formula & symmetry & functional & remark & result & observed \\
\hline
Hf2 Lu2 N3 & R$\bar{3}$m & DFT (r2SCAN) & - & bulk modulus B$_{0}$ 192 GPa & - \\
brownmillerite barium indium oxide(310) surface & - & DFT (r2SCAN) & may be polar & surface energy 1.1 J/m^2 & - \\
Pb3GeO5 & Pmc21 & DFT (r2SCAN) & - & bulk modulus B$_{0}$ 41 GPa & - \\
Bi1 Ca2 Cs1 Fe2 La2 O12 Ti1 & P$\bar{1}$ & DFT (r2SCAN) & the magnetic order is undecided & highest magnetic moment on any atom 3.86 μ_B; net magnetization 0.19 T; energy by which FM order is favored over the best competing order -164 meV per magnetic atom & - \\
Se4 Y2 Zn1 & R$\bar{3}$m & DFT (r2SCAN) & - & atomic volume 27 Å³ per atom & - \\
manganese monogermanide & P2$_{1}$3 & DFT (r2SCAN) & - & highest magnetic moment on any atom 3.21 μ_B; net magnetization 0.00 T; unsigned degree of spin polarisation at E$_{F}$ 0.00 %; energy by which FM order is favored over the best competing order -19 meV per magnetic atom & ordered moment = 1.83 μB (B20 cubic, for Mn, 10 K, neutron powder diffraction), saturation moment per atom = 1 μB (cubic B20 (FeSi type), ceramic, high-field magnetisation) \\
Sr3Si2O7 & P21/c & hybrid DFT (HSE06) & - & calculated direct gap E$_{g}$^dir 5.85 eV & - \\
murdochite (PbCu$_{6}$O$_{8}$) & - & r2SCAN+U & - & crystal density 5.99 g/cm3; energy relative to competing phases 22 meV per atom & density = 6.1 g/cm³ (murdochite, calculated from unit cell, X-ray) \\
L1₁-ordered PtCu(01$\bar{1}$5) surface & - & DFT (r2SCAN) & - & surface energy 2.0 J/m^2 & - \\
t-hafnium(IV) oxide & - & PBE0 & - & calculated band-gap energy 7.1 eV & HfO2 (phase not stated): band gap = 5.8 eV (approximate) \\
Nb8 O24 Sn3 Sr1 & C2 & DFT (r2SCAN) & - & atomic volume 13 Å³ per atom & - \\
Al7 C7 Na1 Y2(0001) surface & P6$_{3}$/mmc & DFT (r2SCAN) & may be polar & surface energy 1.1 J/m^2 & - \\